Within MS0, CaTaN$_2$ [I4$_1$/amd] (remark: doubtful: it includes the strain energy of another functional's geometry) is found to have an enthalpy of formation of -0.99 eV atom⁻¹. When CaTaN2 (R-3m) is measured, the formation enthalpy is -643.7 kJ/mol (powder, high-temperature oxide melt drop solution calorimetry).
SnPtS$_3$Te [P3m1] was studied in r²SCAN+rVV10, where its enthalpy of formation equals -0.34 eV atom⁻¹.